DFT results

Sc3Ga2Al2N7 [R3m, No. 160], uniaxial strain ε = +2.4% along [11-20] by vdW-DF2 → theoretical minimum direct band gap 1.439 eV
ZnB2C8N8 [P-3m1] by DD-r2SCANH → theoretical minimum direct band gap 9.674 eV
ramsdellite-type TiO2 by SCAN0 → theoretical minimum direct band gap 5.338 eV [measured: TiO2 (anatase, I41/amd): smallest direct gap = 3.5 eV]
C7H3F2N [P21/m] by HSE06+D3(BJ) → theoretical minimum direct band gap 4.587 eV
C22F14 [C2/m, No. 12] by ωB97X → theoretical minimum direct band gap 7.305 eV [measured: C22F14 (P21/c): optical gap = 1.78 eV (film, spectroscopic ellipsometry)]
C2N2O2Se [Pnma, No. 62], external pressure of 1 GPa by PBE0-1/3 → theoretical minimum direct band gap 4.501 eV
Nb2MoO8 [Cmm2, No. 35], (001) in-plane biaxial strain of +1% by GW (G0W0@PBEsol) → theoretical minimum direct band gap 3.020 eV
Sr3Ga2As4 [C2/c, No. 15], (100) in-plane biaxial strain of +1.6% by PBEsol → theoretical minimum direct band gap 0.740 eV
M'-LuTaO4 [P2/c] by HSE06 → theoretical minimum direct band gap 6.025 eV
InGaAl2BSb5 [Cm, No. 8] by B1WC → theoretical minimum direct band gap 0.823 eV
IrTe6Br3 [R-3c, No. 167], uniaxial strain ε = -0.75% along [0001] by HSE06@PBE → theoretical minimum direct band gap 1.783 eV
SrCaPd2O6 [Amm2], -0.8% uniaxial strain along [010] by r2SCAN → theoretical minimum direct band gap 0.942 eV
InAl3Sb3As [P3m1, No. 156] by CAM-B3LYP → theoretical minimum direct band gap 2.870 eV
Ga8TeSe4S3 [P3m1] by evGW0@r2SCAN → theoretical minimum direct band gap 1.561 eV
Sn3PbO8 [Pm, No. 6], +2% biaxial strain in (001), no Poisson relaxation by SCAN+rVV10 → theoretical minimum direct band gap 0.815 eV
In2Ga3Al2P7 [R3m], +1.5% uniaxial strain along [1-100], other dimensions held by HSE06 → theoretical minimum direct band gap 1.852 eV